Relaxed structures from a DFT study of 2H-WS2 (P63/mmc) with Se on 6.25% of the S sites (2.3×10²¹ cm⁻³); bulk layered crystal, periodic array of neutral dopants, at the undoped r2SCAN+rVV10 lattice

They can include metastable forms, forms that only their symmetry keeps from distorting, and reference structures, such as a clean host or a free molecule. Many lattices were held, and may come from another functional.

A doped cell (W8SeS15), relaxed in r2SCAN+rVV10 on the undoped crystal's lattice:
{"group": "P3m1", "cell": {"a": 6.341, "c": 12.494}, "sites": [["S", "1a", 0, 0, 0.1255], ["S", "1b", "1/3", "2/3", 0.6255], ["S", "1b", "1/3", "2/3", 0.8763], ["S", "3d", 0.0004, 0.5002, 0.1234], ["S", "3d", 0.3331, 0.1666, 0.8762], ["S", "3d", 0.3339, 0.167, 0.6257], ["S", "3d", 0.5, 0, 0.3742], ["Se", "1a", 0, 0, 0.3871], ["W", "1a", 0, 0, 0.7508], ["W", "1b", "1/3", "2/3", 0.249], ["W", "3d", 0.0001, 0.5001, 0.751], ["W", "3d", 0.3357, 0.1678, 0.249]]}
